DFT results

Within LDA, alpha-chromia (-2.25% uniaxial deformation along [0001]) is found to have a total magnetic moment per atom of 0.00 μB/atom.
Within PBEsol, tetragonal HfN2Nb (space group P4/mmm, tetragonal) is found to have a bulk modulus B of 310 GPa.
monoclinic AlBNP (space group Pm, monoclinic) was studied in PBE+SOC, where its electronic density of states near the Fermi level (within about 0.2 eV) equals 0.106 states/eV per atom.
trigonal AsGaIn2Sb2 (space group P3m1, trigonal) was studied in LDA, where its lowest Γ-point phonon frequency excluding acoustic modes (imaginary reported as negative) equals 33.75 cm-1.
Within GW (G0W0@PBE), orthorhombic sodium nitrite (space group Imm2, orthorhombic) is found to have a theoretical electronic band gap of 6.54 eV. When NaNO2 (Imm2) is measured, the optical gap is 3.14 eV (single crystal, 298 K, approximate, optical absorption edge).
Within PBE, Al4SbAs3 (space group P-43m) (+3% uniaxial strain along [001]) is found to have an electron band mass of 0.12 m₀.
Within PET-MAD-S 1.6 (machine-learned potential), cubic carbon (space group Fd-3m, cubic) (+3.6% (001) biaxial strain, out-of-plane dimension fixed) is found to have a lowest Γ-point phonon frequency excluding acoustic modes (imaginary reported as negative) of 1182 cm-1.
Within PBE+D3(BJ), rhombohedral Sb2Se3 (space group R-3m) (remark: without LO-TO splitting) is found to have an ω_max(Γ) of 207 cm-1. As measured, Sb2Se3 (Pnma) has a highest zone-centre phonon of 213 cm⁻¹ (at 300 K, by Raman spectroscopy, on a single crystal).
Within PBEsol, CsCl-type AgSc is found to have an electronic density of states near the Fermi level (within about 0.2 eV) of 0.833 states/eV per atom, a mean magnitude of the group velocity on the Fermi surface of 4.472 10⁵ m/s, an isotropically averaged Drude plasma energy of 5.016 eV and a ρ_0λ averaged over transport directions of 10.26 10⁻¹⁶ Ω m².
rhombohedral Al4Nb3Ru8Ti (space group R-3m, rhombohedral) ((0001)-plane biaxial strain: -1.2%) was studied in PBEsol, where its a-axis lattice constant equals 4.263 Å, its unit-cell parameter c equals 42.68 Å, its density ρ equals 9.220 g/cc, its mean distance to the closest neighbouring atom equals 2.609 Å, its shortest Ru nearest-neighbour distance equals 2.601 Å and its maximum first-shell Ru–neighbour separation r_max equals 2.716 Å.
Within GFN1-xTB (tight binding), 1T-niobium diselenide ((0001)-plane biaxial strain: -1.5%) is found to have an atomic volume of 16.9 A^3/atom. In experiments on unstrained NbSe2 (P-6m2), the volume is 21.56 Å³/atom (diffraction).
4H-ZnS (space group P63mc) (-0.75% biaxial strain in the (0001) plane) was studied in PET-OMat-S (machine-learned potential), where its atomic volume equals 20.0 A^3/atom. When unstrained ZnS (4-layer polytype, P63mc) is measured, the volume is 19.81 Å³/atom (diffraction).